First-principles data

At the PBE0 level, Cu₂InGaO₄ in C2/m shows a calculated smallest valence-to-conduction band gap at the same k-point of 2.905 eV.
At the DFT-PBEsol level, TiSn₃S₈ in R3̄m (uniaxial strain ∥ [112̄0]: +2%) shows a calculated smallest valence-to-conduction band gap at the same k-point of 0.432 eV.
When unstrained Al2SiO5 (Pnma) is measured, the band gap is 9.1 eV (single crystal, XPS valence edge plus core-level electron energy loss onset). At the HSE06@PBE level, sillimanite (Al₂SiO₅) (under biaxial strain of -0.8% in the (100) plane) shows a calculated smallest valence-to-conduction band gap at the same k-point of 7.317 eV.
Experimentally, BiCu3S3 (P212121) has a smallest direct gap of 1.18 eV (film, 80 K, optical absorption onset). According to DFT-PBEsol, BiCu₃S₃ in R3̄ has a calculated smallest valence-to-conduction band gap at the same k-point of 0.664 eV.